Computed values

formula & space group & experiment & theory & result \\
\hline
orthorhombic Cu3La2Ge & Pmm2 & - & r²SCAN & density 6.944 g/cm³; mean distance to the nearest neighbour 2.696 Å; lattice constant a 4.112 Å; lattice constant b 4.205 Å; lattice constant c 7.483 Å; mean distance from the Cu site to its 3 nearest neighbours 2.465 Å \\
pyrite-type TiO2 & Pa-3 & TiO2 (P42/mnm): volume 10.41 Å³/atom (diffraction) & r²SCAN & volume 9.6 Å³/atom \\